Within mBJ, a neutral In-on-Ag antisite in chalcopyrite AgInS2 in I-42d (32-atom cell) is found to have a total spin magnetic moment of the cell of 0.000 Bohr magnetons and a largest on-site spin moment of 0.000 Bohr magnetons.
A lead-on-gallium substitution in CsCl-type NiGa (on 1 of 16 sublattice sites) was studied in PBE, where its substitutional energy equals 2.30 eV.
Ti substituting for Sb (6-fold site) in a sheet of Bi2Sb2S3Te3 (1 in 4) was studied in revPBE (remark: doubtful), where its EA equals 4.75 eV.
The (001) surface of rutile VO₂ in P4₂/mnm, no. 136 (4.2 Å thick) was studied in LDA, where its net spin moment equals 0.11 μB/atom.
Within MACE-MPA-0 (machine-learned potential), an aluminum-on-silicon substitution in WSiC₂ in R3m, no. 160 (on 1 of 7 sublattice sites) is found to have a substitutional energy of 0.37 eV.
FeMnSSe in R3m, no. 160 was studied in PBEsol, where its calculated energy gap equals 0.00 eV.
Within revPBE+D3(BJ), AgAl in P-6m2 is found to have a density of states within about 0.2 eV of the Fermi energy of 0.236 states/eV per atom and a Fermi velocity averaged over the Fermi surface of 10.08 10⁵ m/s.
HfZr₇C₆N₂ in C2/m, no. 12 was studied in r2SCAN, where its volumetric mass density equals 7.462 g/cm^3, its avg. NN distance rNN equals 2.316 angstrom, its lattice constant a equals 11.44 angstrom, its b-axis lattice constant equals 6.610 angstrom, its unit-cell edge length c equals 5.723 angstrom and its ∠(a, c) of the conventional cell equals 109.4 degrees.
NbMoGe2Si2 in Pm was studied in PBE, where its lattice constant a equals 6.338 angstrom, its b-axis lattice constant equals 3.405 angstrom, its unit-cell edge length c equals 8.759 angstrom and its ∠(a, c) of the conventional cell equals 90.07 degrees.
Within PBE+D3(BJ), InGa₃S₄ in P3m1, no. 156 is found to have a lattice constant a of 3.654 angstrom and a unit-cell edge length c of 15.55 angstrom.
LuVAs₂Cl₂ in Pm, no. 6 was studied in PBE+D3(BJ), where its lattice constant a equals 6.137 angstrom, its b-axis lattice constant equals 3.535 angstrom, its unit-cell edge length c equals 6.333 angstrom, its volumetric mass density equals 5.401 g/cm^3, its avg. NN distance rNN equals 2.457 angstrom and its ∠(a, c) of the conventional cell equals 91.52 degrees.
Within r2SCAN, a neutral vacant beryllium site (site 2 of 3) in Be₁₂Pt in I4/mmm, no. 139 (52-atom supercell) is found to have a density of states within about 0.4 eV of the Fermi energy of 0.139 states/eV per atom.
Ta3Ti2C5 in C2/m was studied in LAK, where its density of states within about 0.4 eV of the Fermi energy equals 0.272 states/eV per atom.
The (100) surface of FeBiI in Pmn21 (3.7 Å film) was studied in PET-OMat-S (machine-learned potential), where its surface energy per unit area equals 0.30 J/m².
The (110) surface of Heusler VCo₂Sn (4.2 Å thick) was studied in PBEsol, where its avg. NN distance rNN equals 2.339 angstrom, its slab thickness between the outermost nuclei equals 2.856 angstrom and its minimum interatomic distance equals 2.236 angstrom.
VZrCN in P3m1, no. 156 was studied in SevenNet-l3i5 (machine-learned potential), where its cell volume per atom equals 11.1 A^3/atom.
Within PBE, the (11-20) surface of VMoN2 in P-6m2 (4.2 Å film) is found to have an avg. NN distance rNN of 2.005 angstrom, a slab thickness between the outermost nuclei of 2.640 angstrom and a minimum interatomic distance of 1.955 angstrom.
PdAl2 in Fm-3m was studied in PBE, where its calculated energy gap equals 0.00 eV.
Within SCAN, Sn3Ge5 in R3 is found to have a calculated energy gap of 0.00 eV.
Within PBE, a niobium-on-tantalum substitution in D0a TaNi₃ (on 1 of 8 sublattice sites) is found to have a substitutional energy of 0.19 eV.
Ba₂ZnO₃ in C2/c, no. 15 was studied in PBEsol, where its lattice constant a equals 5.826 angstrom, its b-axis lattice constant equals 11.38 angstrom and its unit-cell edge length c equals 12.56 angstrom. As measured, Ba2ZnO3 (C2/c) has a = 5.833, b = 11.376, c = 12.585 Å (cell quoted from Z. Anorg. Allg. Chem. 612, on the paper's own axes).
The (101) surface of CuO in P4₂/mmc, no. 131 (5.1 Å thick) was studied in PBE, where its electron work function equals 5.57 eV. Measurements on CuO (C2/c) find a work function of 5.34 eV (photoelectric threshold of semiconductor, surface possibly not fully clean).
A (110) film of In (about 15 Å thick, with Al for the outermost In) was studied in PBEsol, where its calculated energy gap equals 0.00 eV.
Within LDA, the (0001) surface of hcp Co in P63/mmc (15.8 Å film) (remark: doubtful: it includes the strain energy of another functional's geometry) is found to have a surface energy per unit area of 3.44 J/m². Experimentally, Co (β (HCP), P63/mmc) has a mean surface energy of 2.1 J/m².
AlInGa2S6 in R3 was studied in LDA, where its direction-averaged hole mass mh (harmonic mean) equals 0.591 mₑ, its arithmetic mean of the Voigt and Reuss shear moduli equals 36.09 GPa, its isotropic Young's modulus in the Voigt–Reuss–Hill (VRH) scheme equals 96.68 GPa, its Γ-point frequency of the computational cell's topmost phonon branch equals 386.0 cm⁻¹, its InGaS₃–AlGaS₃ mixing energy (R3c endmembers as reference) equals 1.572 meV atom⁻¹ and its isotropic Poisson ratio (VRH) equals 0.339.
Within r2SCAN, the (101̄0) surface of β-Pt₂Si (11.2 Å thick) is found to have an electron work function of 5.12 eV. Experiment gives Pt2Si (I4/mmm) a work function of 5.6 eV.
An indium-on-cadmium substitution in MgCdTe₂ in P4̄m2, no. 115 (doped with 25% indium) was studied in PBEsol, where its lattice constant a equals 4.620 angstrom, its unit-cell edge length c equals 6.479 angstrom, its average of the 4 shortest interatomic distances from the doping site equals 2.930 angstrom and its change in average atomic volume equals 2.331 %.
SrCaC₂O₆ in Pmc2₁, no. 26 was studied in PBE, where its cell volume per atom equals 12.8 A^3/atom. In the lab, it shows a volume of 12.24 Å³/atom (diffraction).
The (112̄0) surface of Pb₃SSeTe in P3m1, no. 156 (4.3 Å thick) was studied in PBEsol, where its ionization energy equals 4.83 eV.
Cu₆GaSn in P6̄m2, no. 187 was studied in PET-OMat-S (machine-learned potential), where its arithmetic mean of the Voigt and Reuss shear moduli equals 40.29 GPa, its isotropic Young's modulus in the Voigt–Reuss–Hill (VRH) scheme equals 108.1 GPa, its C11 equals 155.0 GPa, its C12 equals 92.57 GPa, its C13 equals 85.89 GPa and its C33 equals 182.6 GPa.
The (11-20) surface of InBAs2 in R3m (3.8 Å film) was studied in PBEsol, where its EA equals 4.20 eV.
A sheet of BiSbSeTe₂ in R3m, no. 160 (3-layer) was studied in HSE06@PBE, where its calculated energy gap equals 0.49 eV.